Calculated properties

corundum-type indium oxide, (0001) plane strained biaxially by -1.5% / PBE0@PBE / calculated band-gap energy 3.45 eV [observed: unstrained In2O3 (rhombohedral (corundum-type), from the matched diffraction card and hexagonal indexing, R-3c): optical gap 3.08 eV (powder, UV-visible absorption)]
TaBiBa2O6 (R-3), (0001) plane strained biaxially by -1.6% / GGA-PBEsol (remark: without LO-TO splitting) / maximum zone-center phonon frequency (no LO-TO splitting) 780 cm⁻¹
cubic perovskite NbSrO3, at a pressure of 5 GPa / revPBE / average DOS within approximately ±0.2 eV of the Fermi level 0.240 states/eV per atom
anti-CdCl2-type Cs2O (R-3m), -3.6% biaxial strain in the (0001) plane / MACE-MPA-0 (machine-learned potential) (remark: doubtful: it relaxed to a cell whose proportions differ from the given one's by over 8%) / average volume per atom 40.8 Å³/atom [observed: unstrained Cs2O (R-3m): volume 33.10 Å³/atom (diffraction)]
tungsten triselenide (P-42_1m), (001) plane strained biaxially by +0.8% / GFN1-xTB (tight binding) (remark: doubtful: it relaxed to a cell whose proportions differ from the given one's by over 8%) / ΔE vs. the undeformed cell 0.203 meV atom⁻¹ / mean in-plane stress σ_∥ (positive = tensile) 0.128 GPa
NbV2C3 (P-3m1) / r2SCAN+D3(BJ) / E_form -0.59 eV/atom
V5ZrCN5 (P3m1) / AM05 / average DOS within approximately ±0.4 eV of the Fermi level 0.461 states/eV per atom
ordered W0.75Mo0.25B2 (P3m1) / r²SCAN / average DOS within approximately ±0.4 eV of the Fermi level 0.264 states/eV per atom
Si3Ge3N8 (Pm), -1.2% biaxial strain in the (001) plane / GGA-PBE / maximum first-shell Si–neighbour separation r_max 1.766 Å / ε_zz (z normal to the (001) plane) 0.876 %
ZrLa4Si2O12 (R-3), (0001) plane strained biaxially by -0.8% / HSE06@PBE / calculated direct band gap 6.292 eV
cubic perovskite cesium calcium bromide / r²SCAN / lattice parameter a 5.712 Å / volumetric mass density 3.676 g/cm3 / average nearest-neighbor distance 3.093 Å / minimum first-shell coordination distance d_min of Br 2.856 Å / maximum first-shell Br–neighbour separation r_max 2.856 Å [observed: a = 5.69 Å; CsCaBr3 (Pm-3m): density 3.72 g/cm³ (Eu2+-doped)]
Bi2GaSbTe6, sheet, on the lattice of Bi2InSbTe6 / GGA-PBE / electron affinity (EA) 4.50 eV
ε-cobalt monosilicide, (111) plane strained biaxially by +1.6% / GGA-PBEsol / lattice parameter a 4.417 Å / volumetric mass density 6.710 g/cm3 / average nearest-neighbor distance 2.307 Å / minimum first-shell coordination distance d_min of Si 2.277 Å / maximum first-shell Si–neighbour separation r_max 2.765 Å / ε_zz (z normal to the (111) plane) -1.121 % [observed: unstrained CoSi (B20 (FeSi type), P213): a = 4.438 Å; unstrained CoSi (P213): density 6.56 g/cm³ (300 K)]
InScPI (P4mm) / rev-vdW-DF2 / lattice parameter a 3.688 Å / unit-cell edge length c 8.817 Å / volumetric mass density 4.399 g/cm3 / average nearest-neighbor distance 2.854 Å / minimum first-shell coordination distance d_min of I 3.203 Å / maximum first-shell I–neighbour separation r_max 3.203 Å
ordered In0.8Al0.2As (I-4m2), -1.6% axial strain in the [100] direction / MACE-MPA-0 (machine-learned potential) / average volume per atom 28.1 Å³/atom
Pt3Se4Te2, sheet / GGA-PBEsol (remark: doubtful) / E_vac − E_F 4.80 eV